Simulation summary

compound & space group & system & theory & remark & result & observed \\
\hline
CaF$_6$Si & #148 & +1% uniaxial strain along [0001] & r2SCAN & doubtful: it relaxed to a cell whose proportions differ from the given one's by over 8% & strong optical absorption onset E$_{onset}$ at 10 μm⁻¹ 9.901 eV; optical reflectance for 589 nm light 2.473 %; RI at 589 nm 1.373; extinction coefficient k at 589 nm 0.000; RI at 193 nm 1.433; extinction coefficient k at 193 nm 0.000 & - \\
double perovskite AgAuCl$_6$Cs$_2$ & #139 & - & PBEsol & - & unit-cell parameter a 7.195 Å; unit-cell edge length c 10.99 Å; theoretical density 4.575 g/cm^3; nearest-neighbor distance averaged over all atoms 2.598 Å; shortest Cl nearest-neighbour distance 2.332 Å; longest Cl bond length in the first coordination shell 2.361 Å & a = 7.38, c = 11.01 Å (tetragonal perovskite superlattice) \\
AlInN$_5$Sc$_3$ & #160 & at 2 GPa & r2SCAN & - & harmonic average of the effective mass of holes over crystal directions 0.653 m₀ & - \\
C6Al2Cl10N2S4 & P-1 & at 0.5 GPa & r²SCAN+D3(BJ) & - & mean atomic volume 21.1 Å³ per atom & C6Al2Cl10N2S4 (P-1) at ambient pressure: volume 22.63 Å³/atom (293 K, diffraction) \\
Mo$_2$S$_2$Se$_2$Te$_2$W & #156 & -1% biaxial strain in the (0001) plane & PET-OMat-S+D3(BJ) (machine-learned potential) & - & strain energy 2.905 meV/atom; average in-plane stress (tensile positive) -2.282 GPa & - \\
AgInTe$_2$ & #122 & - & PBEsol & - & Hill-averaged shear modulus G$_H$ 14.47 GPa; VRH-averaged elastic modulus E 39.16 GPa; C11 56.28 GPa; C12 38.69 GPa; C13 38.77 GPa; C33 55.91 GPa & - \\
S$_2$Se$_4$TaTi$_2$ & #156 & - & r²SCAN+D3(BJ) & - & mean atomic volume 21.8 Å³ per atom & - \\
α-NbO$_2$ & - & +1% biaxial strain in the (001) plane & HSE06 & - & calculated band-gap energy 1.39 eV & unstrained NbO2 (I41/a): band gap 0.88 eV \\
CoIn$_3$ & #136 & -1.6% biaxial strain in the (100) plane & r2SCAN & - & mean atomic volume 20.1 Å³ per atom & unstrained CoIn3 (P42/mnm): volume 20.70 Å³/atom (diffraction) \\
BMn$_2$ & #140 & - & r2SCAN & - & mean density of states in a window of roughly ±0.2 eV centred on E$_F$ 0.789 states/eV per atom & - \\
Cu$_3$In$_2$Pd$_3$SbSn & #6 & +0.5% biaxial strain in the (001) plane & BEEF-vdW & - & mean density of states in a window of roughly ±0.2 eV centred on E$_F$ 0.292 states/eV per atom & - \\
Ni$_2$Pb$_2$Sr & #139 & - & SevenNet-0 (machine-learned potential) & doubtful: it relaxed to a cell whose proportions differ from the given one's by over 8% & heat of formation -0.11 eV per atom & - \\
Au2CdGeS4 & Amm2 & - & MACE-MPA-0 (machine-learned potential) & doubtful: it relaxed to a cell whose proportions differ from the given one's by over 8%; without LO-TO splitting & highest phonon wavenumber at q = 0 (without LO–TO splitting) 305 1/cm & - \\
HfScLiCuSn4 & Pmm2 & - & PET-OMat-S (machine-learned potential) & - & mean atomic volume 20.6 Å³ per atom & - \\
Al$_5$InNSb$_5$ & #156 & - & r2SCAN & - & theoretical density 4.454 g/cm^3; nearest-neighbor distance averaged over all atoms 2.503 Å; unit-cell parameter a 4.249 Å; unit-cell edge length c 20.81 Å; avg. NN distance at the N site (4 neighbors) 2.327 Å & - \\
Be$_2$Ca$_3$Cu$_2$P$_4$ & #164 & - & r2SCAN & without LO-TO splitting & highest phonon wavenumber at q = 0 (without LO–TO splitting) 545 1/cm & - \\
MnSeO4 & Cmcm & -2.25% biaxial strain in the (001) plane & HSE06 & - & highest spin moment of any atom 4.596 μB & unstrained MnSeO4 (α, NiSO4 type, Cmcm): ordered moment 4.76 μB (for Mn, 5 K, neutron diffraction) \\
AuBa$_2$P$_3$Pd$_4$ & #115 & - & SevenNet-l3i5 (machine-learned potential) & - & heat of formation -0.66 eV per atom & - \\
BrF$_2$I$_3$K$_2$ & #107 & - & r2SCAN & - & theoretical density 3.707 g/cm^3; nearest-neighbor distance averaged over all atoms 2.578 Å; unit-cell parameter a 5.733 Å; unit-cell edge length c 15.72 Å; avg. NN distance at the K site (4 neighbors) 2.881 Å & - \\
I$_3$Np & #176 & - & PBEsol & not the ground state & lowest Γ-point phonon frequency excluding acoustic modes (imaginary reported as negative) 54.95 1/cm & - \\
C54 Si$_2$Ti & - & - & BLYP & - & mean atomic volume 15.1 Å³ per atom & volume 14.14 Å³/atom (diffraction) \\
Be$_6$CdHgTe$_8$ & #216 & - & r2SCAN & - & strong optical absorption onset E$_{onset}$ at 10 μm⁻¹ 2.926 eV; optical reflectance for 589 nm light 25.97 %; RI at 589 nm 3.074; extinction coefficient k at 589 nm 0.108; RI at 193 nm 1.559; extinction coefficient k at 193 nm 2.677 & - \\
C$_2$Gd & #12 & - & PET-OMat-S (machine-learned potential) & without LO-TO splitting & highest phonon wavenumber at q = 0 (without LO–TO splitting) 1680 1/cm & - \\
Ta2W2Cu & I4/mmm & - & r²SCAN+rVV10 & - & mean density of states in a window of roughly ±0.2 eV centred on E$_F$ 0.609 states/eV per atom & - \\